DFT-PBEsol run on B35 iron germanide finished: total magnetic moment per atom = 0.6 μ_B/atom [observed: FeGe (cubic B20, P213): saturation moment per atom 0.5 μB]
PBE0 run on tetragonal SiZrO4 (I-4m2, No. 119), under -3.6% of biaxial strain in the (001) plane (on the ordered crystal's own axes) finished: calculated largest eigenvalue gap in the neighborhood of the Fermi level = 5.600 eV, calculated occupied-unoccupied gap = 5.600 eV [observed: unstrained SiZrO4 (body-centred tetragonal, I41/amd): band gap 6.5 eV (approximate)]
SevenNet-0+D3(BJ) (machine-learned potential) run on triclinic TaNb5O15 (P1, No. 1) finished: ΔEf = -2.5 eV per atom
DFT-PBEsol run on MgZn3S3Se (R3m), In substituting for Zn (next to 4 S), 1 in 12 finished: ΔE_sub = 1.6 eV
DFT (r2SCAN) run on tetragonal copper indium telluride (CuInTe2) (I-42d, No. 122), (110) surface, 6.7 Å film finished: mean nearest-neighbour (NN) spacing = 2.586 Å, distance between the top and bottom atomic planes of the slab = 4.774 Å, min. internuclear distance = 2.510 Å
PET-OMat-S (machine-learned potential) run on hexagonal rubidium manganese bromide (RbMnBr3) (P6_3/mmc, No. 194) finished: atomic volume = 33 Å³/atom [observed: volume 31.43 Å³/atom (diffraction)]
rSCAN run on C15 ScAl2 finished: average DOS within approximately ±0.4 eV of the Fermi level = 0.502 states/eV per atom
MACE-MPA-0 (machine-learned potential) run on ordered Mg0.5Cd0.5Cl2, V_Cd[0] defect in a sheet, 24-atom cell, from the pure elements finished: formation enthalpy = 4.5 eV
DFT (LDA) run on tetragonal AgCdSb3 (I4mm, No. 107) finished: average DOS within approximately ±0.2 eV of the Fermi level = 0.415 states/eV per atom
PET-OMat-S (machine-learned potential) run on trigonal ordered CdSe0.75Te0.25 (P3m1, No. 156), Sb_Cd defect (site 2 of 4), 1 in 16 finished: ΔE_sub = 1.7 eV
WC run on chalcopyrite CuGaTe2 (I-42d), (110) surface, 8.5 Å film finished: E_vac − E_VBM = 4.7 eV
LAK run on zinc blende ZnS (F-43m, No. 216), (110) surface, 3.9 Å film finished: E_vac − E_VBM = 6.4 eV [observed: ionisation energy 7.5 eV ((110) face, photoemission)]
DFT (r2SCAN) run on orthorhombic CdZn3Se2Te2 (Cmm2, No. 35) finished: hole conductivity effective mass (directional harmonic mean) = 0.241 m_0
DFT-PBEsol run on orthorhombic ordered W0.5Mo0.5 (Ama2, No. 40) finished: ΔEf = 0.1 eV per atom
MACE-MPA-0 (machine-learned potential) run on AlB3P4 (P-43m) finished: atomic volume = 13 Å³/atom
DFT-PBE run on Ru3Ga (P63/mmc) finished: average DOS within approximately ±0.4 eV of the Fermi level = 1.293 states/eV per atom
HSE03 run on ScAlN2 (C2/m), (010) surface, 7.6 Å film finished: E_vac − E_VBM = 4.2 eV
DFT (LDA) run on fluorite-type CoSi2 (Fm-3m), (111) surface, 12.2 Å film finished: mean nearest-neighbour (NN) spacing = 2.269 Å, distance between the top and bottom atomic planes of the slab = 10.43 Å, min. internuclear distance = 2.258 Å
DFT-PBE run on cesium (Cs), (110) surface slab, about 8 Å thick finished: average DOS within approximately ±0.2 eV of the Fermi level = 1.195 states/eV per atom
PBE+D3(BJ) run on monoclinic TiSnSe4 (P2_1/m, No. 11) finished: lattice constant a = 8.626 Å, lattice constant b = 3.685 Å, unit cell dimension c = 8.851 Å, mass per unit volume = 5.713 g/cm3, mean nearest-neighbour (NN) spacing = 2.589 Å, β (conventional cell) = 94.61 deg
DFT-PBE run on monoclinic In3Al2As3Sb2 (Cm, No. 8) finished: lattice constant a = 7.586 Å, lattice constant b = 4.380 Å, unit cell dimension c = 18.11 Å
DFT (LDA) run on rhombohedral ordered InP0.2As0.8 (R3m, No. 160) finished: calculated occupied-unoccupied gap = 0.000 eV
DFT-PBEsol run on rhombohedral ordered Hf0.5Zr0.5C (R-3m, No. 166), B_C defect, 1 in 14 (remark: doubtful) finished: ΔE_sub = 1.2 eV
DFT-PBEsol run on beta1-NiZn, (110) surface, 7.5 Å film finished: surface energy γ = 2.0 J/m^2